{"compound": "trigonal MoSeTe", "space_group": "P-3m1", "method": "HSE06@PBE", "computed smallest valence-to-conduction band gap at the same k-point [eV]": 1.769}
{"compound": "α-cristobalite SiO2", "space_group": "P43212", "observed": "SiO2 (P42/mnm): optical gap = 8.75 eV (single crystal, 290 K, optical absorption threshold)", "method": "HSE06@PBE", "computed smallest valence-to-conduction band gap at the same k-point [eV]": 7.408}